KAg2As4 in I4/mmm | DFT-PBE | mass per unit volume: 4.81 g/cm3 | formation energy with respect to competing phases: 122 meV atom⁻¹ | atomisation energy per atom: 2.61 eV atom⁻¹ | DOS at the Fermi level: 0.36 per eV per atom
Na<sub>3</sub>TlF<sub>6</sub> in R3 | DFT-r2SCAN | mass per unit volume: 4.50 g/cm3 | atomisation energy per atom: 3.67 eV atom⁻¹
Na<sub>2</sub>Zn<sub>2</sub>AsP in P-6m2 | DFT-r2SCAN | magnetic moment: 0.00 μB per atom
SbTe3 in P-3m1 | optB86b-vdW | heat of formation: -0.04 eV atom⁻¹
AlAsO4 in P3121, gap: G0W0 | the Bethe-Salpeter equation (on r2SCAN's bands) | BSE binding energy of the lowest singlet exciton: 1.371 eV | energy of the first bright exciton relative to the lowest singlet exciton: 475 meV | energy spacing from the lowest singlet exciton (S<sub>1</sub>) to the first nondark one: 27 meV | total oscillator strength of the first bright excitonic transition: 0.50 per nm³ | polarization-maximized oscillator strength of the lowest bright excitonic transition: 1.5 per nm³ | E(S<sub>1</sub>) − E(T<sub>1</sub>): 436.3 meV
CaPbSe2 in R-3m | DFT-r2SCAN (remark: without LO-TO splitting) | maximum zone-center phonon frequency (no LO-TO splitting): 197 cm-1
SrHgO2 in P63/mmc | DFT-HSE06 (remark: without LO-TO splitting) | maximum zone-center phonon frequency (no LO-TO splitting): 732 cm-1
LiFe<sub>2</sub>Al<sub>3</sub> in Pmmm | DFT-r2SCAN | magnetic moment: 0.00 μB per atom
BeCO<sub>3</sub> in R-3c | HSE06, of the electrons alone, at long wavelengths | birefringence magnitude: 0.201 | refractive index (RI): 1.778
GeBrF<sub>5</sub> in C2/c | r2SCAN+rVV10 | main component V<sub>zz</sub> of the bromine EFG tensor: 175.10 10²¹ V/m² | bromine quadrupole asymmetry parameter: 0.02 | ⁷⁹Br NQR frequency: 653.53 MHz | C<sub>Q</sub>(⁷⁹Br): 1306.98 MHz
CaLu<sub>2</sub>Se<sub>4</sub> in P2/m | r2SCAN+rVV10 | dimensionless Fröhlich parameter α (electrons): 1.41 | large electron polaron binding energy: 39.1 meV | Fröhlich α<sub>h</sub>: 1.61 | E<sub>b</sub> of the large hole polaron: 44.6 meV | average energy of the polar LO modes: 27 meV | total (electronic + ionic) dielectric constant used for polaron modeling: 13.4
Sn<sub>2</sub>AsS in R-3m | DFT-r2SCAN | heat of formation: -0.18 eV atom⁻¹
Cs<sub>2</sub>PtI<sub>6</sub> in I4mm | DFT-HSE06 | computed lowest direct bandgap: 1.05 eV; vs experiment: Cs2PtI6 (Fm-3m): band gap 1.3 eV (powder, experimental gap)
Ti<sub>2</sub>ReB<sub>6</sub> in P-6m2 | DFT-r2SCAN | magnetic moment: 0.00 μB per atom
YScAl in Pnma | DFT-r2SCAN | heat of formation: -0.34 eV atom⁻¹
CdP2 in Pna21 | a calculation of effective masses (r2SCAN on HSE06's structure, without spin-orbit coupling) | average hole effective mass: 0.64 m_e | DOS effective mass of electrons m<sub>de</sub>: 1.54 m_e | effective electron mass m<sub>n</sub>* in the direction of lowest mass: 0.49 m_e | m*<sub>e</sub> along the heaviest axis: 1.07 m_e | CB to CB+1 separation ΔE at the CBM k-point: 0.25 eV | density of states effective mass of holes m<sub>dh</sub>: 1.11 m_e
Zr6IrIn2 in P-62m | DFT-r2SCAN | average volume per atom: 22.2 A^3/atom
Ti2SnO5 in P21/c | r2SCAN with independent particles and HSE06's gap, at 589 nm | double refraction at 589 nm (if that is longer than the direct-gap wavelength): 0.048 | real part of the refractive index at 589 nm (provided the direct gap exceeds the photon energy): 2.56
Ni<sub>3</sub>Zn<sub>2</sub> in I4/mmm | DFT-r2SCAN | heat of formation: -0.17 eV atom⁻¹
Ca2YPbH4 in P4/mmm | DFT-PBEsol | ρ(300 K): 20.1 uOhm cm
Si<sub>2</sub>ON<sub>2</sub> in Pbcn | DFT-r2SCAN | heat of formation: -1.83 eV atom⁻¹; vs experiment: Si2ON2 (sinoite, Cmc21): formation enthalpy -925 kJ/mol (298.15 K)
LiSbS2 in C2/c | r2SCAN+rVV10 | computed Kane parameter E<sub>p</sub> for the transition across the lowest direct bandgap: 0.00 eV
BiNbS<sub>2</sub> in P6<sub>3</sub>/mmc, wavelength: 633, thickness: 10 | DFT-PBEsol | b* component in CIE L*a*b* color space: -2 | chroma √(a*² + b*²): 5 | solar absorptance of a flat surface: 46 % | visible light transmittance of a film 10 nm thick: 37 % | hyperbolic window width ΔE: 0.54 eV | polarised reflectance contrast ΔR at 633 nm: 17 points
CsCuCdSb<sub>4</sub> in I-4m2 | r2SCAN+rVV10 | magnetic moment: 0.00 μB per atom